Computed values

- triclinic Cu2InAlSe3S in P1: Boltzmann equation in r²SCAN r2SCAN coherence fraction κ_C/(κ_P + κ_C) at 300 K 2.00 %, ratio of maximum to minimum directional lattice thermal conductivity at 300 K from the Boltzmann transport equation with the r2SCAN functional 1.10, lowest directional κ_L at 300 K (r2SCAN, phonon BTE) 4.73 W/mK, mean phonon Γ/ω (r2SCAN, 300 K) 2.8 %, κ_l,avg (300 K, phonon BTE, r2SCAN) 4.96 W/mK
- tetragonal Ba2RuO5 in I4mm: Boltzmann equation in r²SCAN r2SCAN coherence fraction κ_C/(κ_P + κ_C) at 300 K 8.00 %, ratio of maximum to minimum directional lattice thermal conductivity at 300 K from the Boltzmann transport equation with the r2SCAN functional 1.22, lowest directional κ_L at 300 K (r2SCAN, phonon BTE) 1.79 W/mK, mean phonon Γ/ω (r2SCAN, 300 K) 3.5 %, κ_l,avg (300 K, phonon BTE, r2SCAN) 1.91 W/mK
- tetragonal Cu6MnTaS8 in P-4m2: Boltzmann equation in r²SCAN r2SCAN coherence fraction κ_C/(κ_P + κ_C) at 300 K 2.00 %, mean phonon Γ/ω (r2SCAN, 300 K) 2.2 %
- verbeekite (PdSe2): Boltzmann equation in r²SCAN r2SCAN coherence fraction κ_C/(κ_P + κ_C) at 300 K 1.00 %, ratio of maximum to minimum directional lattice thermal conductivity at 300 K from the Boltzmann transport equation with the r2SCAN functional 2.33, lowest directional κ_L at 300 K (r2SCAN, phonon BTE) 4.92 W/mK, mean phonon Γ/ω (r2SCAN, 300 K) 0.6 %, κ_l,avg (300 K, phonon BTE, r2SCAN) 8.26 W/mK [lab value: PdSe2 (Pbca): thermal conductivity = 25.35 W/(m K) (nanostructure, 7.2 nm, in the basal plane, 295 K, micro-Raman thermometry)]
- orthorhombic MgGeN2 in Pna21: Boltzmann equation in r²SCAN r2SCAN coherence fraction κ_C/(κ_P + κ_C) at 300 K 0.00 %, ratio of maximum to minimum directional lattice thermal conductivity at 300 K from the Boltzmann transport equation with the r2SCAN functional 1.08, lowest directional κ_L at 300 K (r2SCAN, phonon BTE) 62.50 W/mK, mean phonon Γ/ω (r2SCAN, 300 K) 0.4 %, κ_l,avg (300 K, phonon BTE, r2SCAN) 65.40 W/mK
- monoclinic LaBi3Ge3Se3S9 in Cc: Boltzmann equation in r²SCAN r2SCAN coherence fraction κ_C/(κ_P + κ_C) at 300 K 47 %, ratio of maximum to minimum directional lattice thermal conductivity at 300 K from the Boltzmann transport equation with the r2SCAN functional 1.29, lowest directional κ_L at 300 K (r2SCAN, phonon BTE) 0.32 W/mK, mean phonon Γ/ω (r2SCAN, 300 K) 4.4 %, κ_l,avg (300 K, phonon BTE, r2SCAN) 0.37 W/mK
- rhombohedral AgScV2Te4 in R3m: Boltzmann equation in r²SCAN r2SCAN coherence fraction κ_C/(κ_P + κ_C) at 300 K 15 %, mean phonon Γ/ω (r2SCAN, 300 K) 4.8 %
- Mg2CdV2O8 in P21/c: Boltzmann equation in r²SCAN r2SCAN coherence fraction κ_C/(κ_P + κ_C) at 300 K 19 %, ratio of maximum to minimum directional lattice thermal conductivity at 300 K from the Boltzmann transport equation with the r2SCAN functional 1.48, lowest directional κ_L at 300 K (r2SCAN, phonon BTE) 2.10 W/mK, mean phonon Γ/ω (r2SCAN, 300 K) 3.7 %, κ_l,avg (300 K, phonon BTE, r2SCAN) 2.45 W/mK
- stolzite (PbWO4): Boltzmann equation in r²SCAN r2SCAN coherence fraction κ_C/(κ_P + κ_C) at 300 K 22 %, ratio of maximum to minimum directional lattice thermal conductivity at 300 K from the Boltzmann transport equation with the r2SCAN functional 1.07, lowest directional κ_L at 300 K (r2SCAN, phonon BTE) 1.39 W/mK, mean phonon Γ/ω (r2SCAN, 300 K) 4.1 %, κ_l,avg (300 K, phonon BTE, r2SCAN) 1.45 W/mK
- monoclinic CoV2Se4 in C2/m: Boltzmann equation in r²SCAN r2SCAN coherence fraction κ_C/(κ_P + κ_C) at 300 K 4.00 %, mean phonon Γ/ω (r2SCAN, 300 K) 1.5 %
- TlAl3Te5 in P21: Boltzmann equation in r²SCAN r2SCAN coherence fraction κ_C/(κ_P + κ_C) at 300 K 30 %, ratio of maximum to minimum directional lattice thermal conductivity at 300 K from the Boltzmann transport equation with the r2SCAN functional 2.46, lowest directional κ_L at 300 K (r2SCAN, phonon BTE) 0.20 W/mK, mean phonon Γ/ω (r2SCAN, 300 K) 5.5 %, κ_l,avg (300 K, phonon BTE, r2SCAN) 0.36 W/mK
- tetragonal Tl2Ca2Pb2Mg3Ge4S16 in I-42d: Boltzmann equation in r²SCAN r2SCAN coherence fraction κ_C/(κ_P + κ_C) at 300 K 58 %, ratio of maximum to minimum directional lattice thermal conductivity at 300 K from the Boltzmann transport equation with the r2SCAN functional 1.18, lowest directional κ_L at 300 K (r2SCAN, phonon BTE) 0.43 W/mK, mean phonon Γ/ω (r2SCAN, 300 K) 4.7 %, κ_l,avg (300 K, phonon BTE, r2SCAN) 0.49 W/mK